When cubic Mg3CdTe4 (magnesium cadmium telluride) (space group P-43m, #215) is calculated with hybrid DFT (HSE06), the calculated energy gap is 2.8 eV. In experiments on Mg3CdTe4 (alloy, F-43m), the band gap is 2.8 eV (film).